DFT results

Formula	Symmetry	Case	Functional	Remark	Result	lab value
Br2Cl2GaIn	C2/m	(100) biaxial strain, ε = -1%	rev-vdW-DF2	-	energy relative to the unstrained cell 0.994 meV/atom; mean in-plane stress, positive in tension -0.540 GPa	-
CNNb2	Imm2	(001) biaxial strain, ε = +0.5%	GGA-PBE	-	density of states within about 0.2 eV of the Fermi level 0.529 states/eV per atom; mean Fermi velocity 3.329 10⁵ m/s; energy relative to the unstrained cell 1.095 meV/atom; mean in-plane stress, positive in tension 3.245 GPa	-
rocksalt barium monoselenide	Fm-3m	-	GGA-PBEsol	-	calculated band gap 1.93 eV	band gap 3.58 eV
GeSi	Pmma	-	optB88-vdW	-	calculated band gap 0.27 eV	Si0.5Ge0.5 (alloy, amorphous): optical gap 1.43 eV (film, hydrogenated a-Si,Ge:H, about 50 at.% Ge, magnetron sputtered, Tauc plot)
Ge3Si5V2W2	Pm	-	optB88-vdW	-	density of states within about 0.4 eV of the Fermi level 0.345 states/eV per atom	-
CoCu3Ni2Sn2	Pm	uniaxial ε_[100] = +3%, ε⊥ = 0	r²SCAN	-	calculated band gap 0.00 eV	-
Sc2BiFeO6	Cm	-	B3LYP	-	largest spin moment on one atom 4.035 μB	-
rutile tin(IV) oxide	P4_2/mnm	-	GGA-PBE	doubtful	calculated smallest direct gap 0.626 eV	band gap 3.7 eV (rutile, 0 K)